Pb4CdS3Se2 (space group No. 107) / TPSS / theoretical smallest valence-to-conduction band gap at the same k-point 0.655 eV
Nb3TeCl7 (space group P-3m1), sheet, 2 layers / vdW-DF2 / theoretical smallest valence-to-conduction band gap at the same k-point 0.757 eV
Mg2Pb2Se3Te (space group No. 1), (010)-oriented surface, slab thickness = 4.2 Å / HSE06 / theoretical smallest valence-to-conduction band gap at the same k-point 2.856 eV
Li2TlAsS4 (space group No. 121), (100)-oriented surface, slab thickness = 13.2 Å / r2SCAN+SOC / theoretical smallest valence-to-conduction band gap at the same k-point 1.909 eV
ordered In0.75Al0.25N (space group No. 166) / r2SCAN+rVV10 / theoretical smallest valence-to-conduction band gap at the same k-point 1.398 eV
Sr2Sn3O8 (space group No. 12) / HSE06 / theoretical smallest valence-to-conduction band gap at the same k-point 4.531 eV
MgLaAgSi2 (space group No. 119), (100)-oriented surface, slab thickness = 4.2 Å / HSE06 (remark: doubtful) / theoretical smallest valence-to-conduction band gap at the same k-point 0.222 eV
B-tantalum(V) oxide / SG4 / theoretical smallest valence-to-conduction band gap at the same k-point 3.321 eV; vs lab value: Ta2O5 (Amm2): band gap = 4.0 eV (powder, diffuse reflectance)
perovskite calcium hafnium sulfide, (100)-oriented surface, slab thickness = 10.4 Å / r2SCAN / theoretical smallest valence-to-conduction band gap at the same k-point 2.144 eV
orthorhombic magnesium tin nitride, (100)-oriented surface, slab thickness = 5.9 Å / HSE06 / theoretical smallest valence-to-conduction band gap at the same k-point 1.610 eV; vs lab value: bulk MgSnN2 (alloy, Fm-3m): band gap = 2.3 eV
MgCdZn2Te4 (space group P3m1) / r2SCAN+rVV10 / theoretical smallest valence-to-conduction band gap at the same k-point 1.658 eV
Ba2AuO2Br (space group No. 166), (11-20)-oriented surface, slab thickness = 6.4 Å / HSE06 / theoretical smallest valence-to-conduction band gap at the same k-point 2.939 eV